Simulation summary

At the DFT (PBEsol) level, ErPd₃S₄ (#223) shows a lattice constant a of 6.583 Å. Measurements on ErPd3S4 (Pm-3n) find a = 6.624 Å (powder). According to HSE06 hybrid DFT, platinum at the tungsten position (Pt_W) (4-fold site) in La₂W₃O₁₂ (#15) (substituted fraction x = 1/6) has a lattice constant a of 8.085 Å, a lattice constant b of 11.69 Å, a lattice constant c of 11.24 Å, a mean distance from the doped site to its 4 nearest neighbours of 1.862 Å and a change in volume per atom of -3.306 %. At the r2SCAN meta-GGA level, phosphorus at the carbon position (P_C) (site 4 of 5) in NbWSi₃C₅ (#156) (substituted fraction x = 1/20) shows a lattice constant a of 3.141 Å, a lattice constant c of 13.79 Å, a mean distance from the doped site to its 4 nearest neighbours of 2.311 Å and a change in volume per atom of 1.819 %. At the r2SCAN meta-GGA level, nickel at the platinum position (Ni_Pt) (site 1 of 2) in Pt₄Cu₃ (#139) (substituted fraction x = 1/20) shows a lattice constant a of 2.733 Å, a lattice constant c of 25.44 Å, a mean distance from the doped site to its 12 nearest neighbours of 2.676 Å and a change in volume per atom of -0.869 %. At the DFT (PBEsol) level, phosphorus at the arsenic position (P_As) (3-fold site) in Tb₂NiAs₂ (#194) (substituted fraction x = 1/12) shows a lattice constant a of 4.039 Å, a lattice constant c of 14.03 Å, a mean distance from the doped site to its 3 nearest neighbours of 2.251 Å and a change in volume per atom of -0.752 %. According to r2SCAN meta-GGA, nickel at the palladium position (Ni_Pd) in Pt₆PdAl (#123) (substituted fraction x = 1/4) has a lattice constant a of 3.898 Å, a lattice constant c of 7.805 Å, a mean distance from the doped site to its 12 nearest neighbours of 2.748 Å and a change in volume per atom of -0.790 %. At the r2SCAN meta-GGA level, N substituting for O in Cu2CdO4 (I41/a) (1 in 16) shows a lattice constant a of 5.658 Å, a lattice constant c of 9.358 Å, a mean distance from the doped site to its 2 nearest neighbours of 1.822 Å and a change in volume per atom of 0.396 %. According to HSE06 hybrid DFT, MgPb₄Se₅ (#12) has a lattice constant a of 14.21 Å, a lattice constant b of 4.265 Å, a lattice constant c of 10.52 Å, a density of 7.486 g/cm³, a mean distance to the nearest neighbour of 2.904 Å and a β of the conventional cell of 119.7 °. According to r2SCAN meta-GGA, molybdenum at the copper position (Mo_Cu) (site 1 of 2) in permingeatite (Cu₃SbSe₄) (dopant: Mo, 16.7%) has a lattice constant a of 5.883 Å, a lattice constant c of 10.91 Å, a mean distance from the doped site to its 4 nearest neighbours of 2.390 Å and a change in volume per atom of 4.287 %. According to r2SCAN meta-GGA, Nb₅In₂ (#12) has a lattice constant a of 10.08 Å, a lattice constant b of 3.565 Å, a lattice constant c of 7.451 Å, a density of 8.665 g/cm³, a mean distance to the nearest neighbour of 2.846 Å and a β of the conventional cell of 96.52 °. According to HSE06 hybrid DFT, Li₂CO₃ (#193) has a lattice constant a of 4.590 Å and a lattice constant c of 5.324 Å. According to r2SCAN meta-GGA, Cd substituting for In in MgRh3In2 (P4/mmm) (1 in 8) has a lattice constant a of 3.179 Å, a lattice constant c of 9.445 Å, a mean distance from the doped site to its 14 nearest neighbours of 2.947 Å and a change in volume per atom of -0.116 %. According to r2SCAN meta-GGA, Ca₂BiS (#166) has a lattice constant a of 4.078 Å, a lattice constant c of 23.20 Å, a density of 4.788 g/cm³, a mean distance to the nearest neighbour of 2.957 Å and a shortest distance between two atoms of 2.857 Å. According to r2SCAN meta-GGA, aluminum at the gallium position (Al_Ga) in Zn₃GaO₄ (#121) (substituted fraction x = 1/4) has a lattice constant a of 4.588 Å, a lattice constant c of 9.147 Å, a mean distance from the doped site to its 4 nearest neighbours of 1.795 Å and a change in volume per atom of -0.762 %. According to DFT (PBEsol), CsBaIrH6 (F-43m) has a lattice constant a of 8.270 Å. According to r2SCAN meta-GGA, selenium at the sulfur position (Se_S) (site 1 of 3) in La₃CrAlS₇ (#173) (substituted fraction x = 1/14) has a lattice constant a of 10.29 Å, a lattice constant c of 6.084 Å, a mean distance from the doped site to its nearest neighbour of 2.315 Å and a change in volume per atom of 1.279 %. At the r2SCAN meta-GGA level, indium at the cadmium position (In_Cd) (site 1 of 3) in ordered Cd₀.₇₅Zn₀.₂₅S₀.₂₅Se₀.₇₅ (#6) (substituted fraction x = 1/12) shows a lattice constant a of 6.940 Å, a lattice constant b of 4.185 Å, a lattice constant c of 7.330 Å, a mean distance from the doped site to its 4 nearest neighbours of 2.618 Å and a change in volume per atom of 1.221 %. According to r2SCAN meta-GGA, titanium at the tantalum position (Ti_Ta) (site 1 of 4) in ordered Ta₁.₆Nb₀.₄C (#2) (substituted fraction x = 1/16) has a lattice constant a of 3.112 Å, a lattice constant b of 7.319 Å, a lattice constant c of 9.603 Å, a mean distance from the doped site to its 3 nearest neighbours of 2.167 Å and a change in volume per atom of -0.249 %. According to r2SCAN meta-GGA, MnSnSb₂O₈ (#65) (remark: not the ground state) has a lattice constant a of 6.580 Å, a lattice constant b of 6.855 Å, a lattice constant c of 6.319 Å, a density of 6.352 g/cm³, a mean distance to the nearest neighbour of 2.003 Å and a shortest distance between two atoms of 1.959 Å. According to r2SCAN meta-GGA, ordered Ge₀.₆Si₀.₄ (#15) has a lattice constant a of 5.574 Å, a lattice constant b of 27.83 Å and a lattice constant c of 3.938 Å. At the DFT (PBEsol) level, germanium at the silicon position (Ge_Si) (site 2 of 2) in SiO₂ (#9) (substituted fraction x = 1/16) shows a lattice constant a of 5.073 Å, a lattice constant b of 8.729 Å, a lattice constant c of 8.378 Å, a mean distance from the doped site to its 4 nearest neighbours of 1.736 Å and a change in volume per atom of 0.535 %. According to r2SCAN+rVV10, 1T-TiSe2 (P-3m1) has a lattice constant a of 3.542 Å and a lattice constant c of 6.084 Å. Experiment gives TiSe2 (P-3m1) a = 3.536, c = 6.021 Å (1T, powder X-ray diffraction). According to r2SCAN+D3(BJ), gallium at the tin position (Ga_Sn) (site 1 of 2) in HfSn₂PtSe₈ (#156) (substituted fraction x = 1/6) has a lattice constant a of 3.762 Å, a lattice constant c of 23.62 Å, a mean distance from the doped site to its 6 nearest neighbours of 2.609 Å and a change in volume per atom of -2.507 %. At the r2SCAN+rVV10 level, Ge₂As₂Te₅ (#164) shows a lattice constant a of 4.112 Å and a lattice constant c of 16.86 Å. When it is measured, a = 4.084, c = 17.01 Å (trigonal). At the r2SCAN meta-GGA level, gallium at the cadmium position (Ga_Cd) (next to 3 S and 1 Se) in Cd₆S₄SeTe (#1) (substituted fraction x = 1/24) shows a lattice constant a of 4.267 Å, a lattice constant b of 7.370 Å, a lattice constant c of 11.27 Å and a change in volume per atom of -0.235 %. At the r2SCAN meta-GGA level, antimony at the sulfur position (Sb_S) in AgCu₂TiS₄ (#121) (substituted fraction x = 1/16) shows a lattice constant a of 5.459 Å, a lattice constant c of 10.68 Å, a mean distance from the doped site to its 4 nearest neighbours of 2.685 Å and a change in volume per atom of 0.901 %. At the r2SCAN meta-GGA level, TiNb₃Co₈ (#156) (remark: doubtful) shows a lattice constant a of 4.784 Å and a lattice constant c of 7.785 Å. At the r2SCAN meta-GGA level, Ba₂Au₃Ge (#25) shows a lattice constant a of 4.419 Å, a lattice constant b of 4.707 Å and a lattice constant c of 8.120 Å. At the HSE06 hybrid DFT level, LiCoC₄O₄ (#215) shows a lattice constant a of 5.576 Å. Measurements on it find a = 5.542 Å (crystal structure determination). At the r2SCAN meta-GGA level, La4AgGa (P4/mcc) shows a lattice constant a of 8.060 Å and a lattice constant c of 5.527 Å. At the r2SCAN+D3(BJ) level, iodine at the tellurium position (I_Te) in Hf₃Te₂ (#139) (substituted fraction x = 1/10) shows a lattice constant a of 3.680 Å, a lattice constant c of 18.27 Å, a mean distance from the doped site to its 5 nearest neighbours of 2.994 Å and a change in volume per atom of 0.413 %. At the HSE06 hybrid DFT level, Ba₄Sr₄Ge₄AsSe₁₅ (#8) shows a lattice constant a of 14.23 Å, a lattice constant b of 14.19 Å and a lattice constant c of 9.473 Å.